formula, space group, case, theory, remark, result, measured
cubic cesium lead tribromide, -, +3% uniaxial deformation along [110], GW (G0W0 from LDA), -, calculated E_gap 2.57 eV, -
TaTiHfN₃, P3̄m1, P3̄m1 atomic arrangement with 0% mixed pairs, DFT-LDA, -, average DOS within approximately ±0.4 eV of the Fermi level 0.376 states/eV per atom; energy relative to the P3m1 ordering 17.58 meV atom⁻¹, -
GeSn₅N₈, F4̄3m, -, DFT (PBEsol), -, calculated E_gap 0.39 eV, -
Tl₆Fe₆Gd, Immm, -, PBE+U, -, net magnetic moment μ 0.53 μ_B/atom, -
Tl6SiGeF14, Cmmm, at 4.5 GPa, HSE06@PBE, -, calculated E_gap 4.41 eV, -
PbAu₂GeSe₄, I4̄, -, PET-OMat-S (machine-learned potential), without LO-TO splitting, highest-frequency Γ mode without LO–TO splitting 223 cm⁻¹, -
scandium orthoaluminate (ScAlO₃), R3c, -, DFT (PBEsol), -, calculated E_gap 4.70 eV, -
PbHgRh₂Li₄, R3m, -, MACE-MPA-0 (machine-learned potential), -, lowest optical phonon frequency at Γ (imaginary shown as negative) 43.44 cm⁻¹, -
PdNi2C2, Cmcm, -, DFT (PBE), -, mean atomic volume 10.6 Å^3/atom, -
CuCo, Cmmm, -, MACE-MPA-0 (machine-learned potential), -, mean atomic volume 11.6 Å^3/atom, -
germanium(IV) sulfide (GeS₂), -, "sheet, uniaxial ΔL/L0 = -1.5% along the in-plane direction orthogonal to a shortest lattice vector", vdW-DF-cx, -, ionization potential (IP) 5.18 eV, -
Sn₂CuAu, P3̄1m, "under uniaxial strain of +2.4% in the [11̄00] direction, other dimensions fixed", PET-OMat-S (machine-learned potential), -, "strain energy Es 4.060 meV atom⁻¹; uniaxial stress (+ tensile, − compressive) 2.447 GPa", -
In3GaN3Sb, Pmm2, -, DFT (PBE), -, average DOS within approximately ±0.2 eV of the Fermi level 0.135 states/eV per atom, -
MoSeTe, P6̄m2, -1.5% biaxial strain parallel to (0001), rVV10, without LO-TO splitting, highest-frequency Γ mode without LO–TO splitting 322 cm⁻¹, -
Tl₁₂NFBr₈, P4/m, under +1.5% shear between [001] and [100], DFT (PBE), -, calculated minimum direct band gap 1.040 eV, -
AlCo₄Ti, F4̄3m, -, DFT-LDA, -, average DOS within approximately ±0.2 eV of the Fermi level 1.126 states/eV per atom, -
PtSnZr₂S₈, -, "sheet, using the Zr₂SnPtSe₈ cell parameters", HSE06 hybrid DFT, -, calculated minimum direct band gap 1.764 eV, -
zirconium mononitride (ZrN), P6₃/mmc, -, DFT-LDA, -, average DOS within approximately ±0.2 eV of the Fermi level 0.263 states/eV per atom, -
NiCoSi₄, P4/mmm, +1.5% uniaxial deformation along [001], DFT (PBE), -, mean atomic volume 13.0 Å^3/atom, -
Ga₄Se₃S, P3m1, -, DFT-LDA, doubtful: it includes the strain energy of another functional's geometry, ΔHf -0.58 eV atom⁻¹, -
Zr₃CN₂, P3̄m1, -, revTPSS, -, average DOS within approximately ±0.2 eV of the Fermi level 0.293 states/eV per atom, -
Ag8SeS3, Pm-3m, -, DFT (PBE), -, K0 63 GPa, -
niobium monophosphide (NbP), I4₁md, -3% biaxial strain parallel to (110), DFT (PBEsol), -, lattice constant a 3.292 Å; c 10.94 Å; density 6.942 g/cm³; mean nearest-neighbor separation 2.444 Å; minimum distance from Nb to its nearest neighbors 2.444 Å; distance from Nb to its farthest first-shell neighbor 2.539 Å, "unstrained NbP (I41md): a = 3.332 Å; unstrained NbP (tetragonal, I41md): density = 6.5 g/cm³ (298 K)"
ReMo₂WS₈, -, "sheet, in-plane strain: +2.4%, biaxial", DFT (PBE), -, mean nearest-neighbor separation 2.413 Å; thickness excluding van der Waals radii 3.073 Å; minimum distance from Mo to its nearest neighbors 2.415 Å; distance from Mo to its farthest first-shell neighbor 2.475 Å, -